Computed values

HSE06 run on (112̄0)-oriented rhombohedral FrKCl₂ surface (R3̄m), 11.7 Å film finished: γ_surf = 0.19 J/m²
PET-OMat-S (machine-learned potential) run on monoclinic Al₃GaPSb₃ (Pm) finished: E_f = -0.18 eV atom⁻¹
DD-PBE0 run on β-CuCNS (P6₃mc), substitutional iron impurity at the copper site (Fe(Cu)), 1 in 8 finished: calculated widest gap in the density of states around EF = 2.682 eV, calculated HOMO-LUMO gap = 2.682 eV, total spin moment ms of the cell = 3 Bohr magnetons, largest single-site spin moment (m_max) = 2.679 Bohr magnetons; vs measured: undoped CuCNS (P63mc): band gap = 3.6 eV
r²SCAN run on Sc5S7 (C2/m), neutral Sc vacancy (site 1 of 3), 36-atom cell finished: average outward movement of the atoms coordinating the defect site = 0.001 angstrom, max. displacement of host atoms = 0.181 angstrom
PBEsol+DMFT run on Fe3C (P6322), neutral C interstitial, 24-atom cell finished: largest long-lived d-shell local moment in the paramagnetic state = 1.333 Bohr magnetons, largest equal-time local magnetic moment of any d shell = 2.145 Bohr magnetons
MACE-MPA-0 (machine-learned potential) run on orthorhombic LaCu₂AsP (Cmcm) finished: G_Hill = 32.20 GPa, Young's modulus (Voigt–Reuss–Hill average) = 85.81 GPa, highest Γ-point phonon frequency of the simulation cell = 258.5 cm-1, mixing energy relative to LaCu₂P₂ and LaCu₂As₂ in the I4/mmm structure = -5.371 meV atom⁻¹, Poisson's ratio (Voigt–Reuss–Hill average) = 0.332, longitudinal sound speed in the polycrystalline material = 4.307 km/s
r²SCAN run on (112̄0)-oriented trigonal BeZn₂SeTe₂ surface (P3m1), 8.2 Å film finished: electron affinity χ = 3.21 eV
r²SCAN run on TmAu2 (I4/mmm), (001) surface, 9.0 Å film finished: total magnetic moment per atom = 0.50 μ_B/atom
PBEsol run on orthorhombic Na₃POS₃ (Cmc2₁), neutral native phosphorus interstitial (Pᵢ), 32-atom cell, from the pure elements finished: E_f = 1.86 eV
BEEF-vdW run on (0001)-oriented rhombohedral Cu₂Sn₃ surface (R3̄c), 5.2 Å film (remark: doubtful: it includes the strain energy of another functional's geometry) finished: γ_surf = 0.63 J/m²
LDA run on tetragonal ZrF (P4₂/mmc) finished: density of states within about 0.4 eV of the Fermi energy = 0.771 states/eV per atom
HSE06 run on tetragonal HfGaAl₂ (I4/mmm), substitutional silicon impurity at the aluminum site (Si(Al)), 1 in 18 finished: density of states within about 0.4 eV of the Fermi energy = 0.227 states/eV per atom
HSE06 run on tetragonal CuAl₅ (P4/mmm), substitutional zinc impurity at the aluminum site (Zn(Al)) (site 1 of 3), 1 in 20 finished: density of states within about 0.4 eV of the Fermi energy = 0.288 states/eV per atom
PBEsol+DMFT run on CaFeB (P4/nmm), neutral B interstitial, 24-atom cell finished: largest long-lived d-shell local moment in the paramagnetic state = 0.751 Bohr magnetons, largest equal-time local magnetic moment of any d shell = 1.855 Bohr magnetons
HISS+SOC run on (010)-oriented monoclinic Ga₅AlP₄As₂ surface (Cm), 17.5 Å film finished: calculated lowest direct band-gap energy E_dir = 2.381 eV
PET-MAD-S 1.6 (machine-learned potential) run on monoclinic Pb₅HgSe₆ (C2/m) finished: E_f = -0.58 eV atom⁻¹
PBEsol run on Ba2In3Bi2, (100) film, about 12 Å thick (on the ordered crystal's own axes), with Pb for the outermost Bi finished: average nearest-neighbor distance = 3.167 angstrom, geometric thickness (center to center of the outermost atoms) = 9.398 angstrom, distance from a substituent to the closest unsubstituted atom of the slab = 3.104 angstrom
HSE06 run on tetragonal SnGe₂SiSe₈ (P4̄) finished: lattice constant a = 6.030 angstrom, lattice parameter c = 9.681 angstrom
PBEsol run on trigonal PdTl₂F₆ (P3̄m1), substitutional lead impurity at the thallium site (Pb(Tl)), 1 in 6 finished: energy of substitution = -0.71 eV
MACE-MPA-0 (machine-learned potential) run on cubic CuBC₄N₄ (P4̄3m), substitutional hafnium impurity at the copper site (Hf(Cu)), 1 in 4 finished: energy of substitution = -3.26 eV
PBEsol run on RhCo2Pt, (100) film, about 7 Å thick, with Al for the outermost Co finished: electron work function = 4.98 eV
r²SCAN run on monoclinic Ba₂Cu₂Cr₂TeS₅ (Pm) finished: largest single-site spin moment (m_max) = 3.033 Bohr magnetons, mixing energy relative to BaCuCrTe₃ and BaCuCrS₃ in the P21/m structure = 46.44 meV atom⁻¹
PET-OMat-S (machine-learned potential) run on monoclinic In₃AlGa₂N₅As (Cm) finished: G_Hill = 49.18 GPa, Young's modulus (Voigt–Reuss–Hill average) = 128.5 GPa, highest Γ-point phonon frequency of the simulation cell = 608.0 cm-1, mixing energy relative to In₃Ga₃N₅As and In₃Al₃N₅As in the Cm structure = -3.710 meV atom⁻¹, Poisson's ratio (Voigt–Reuss–Hill average) = 0.306, empirically predicted hardness HV = 7.427 GPa
PBEsol run on hexagonal SrPd₂Al (P6₃/mmc), neutral aluminum vacancy (V(Al)), 32-atom cell, from the pure elements (remark: doubtful) finished: E_f = 2.52 eV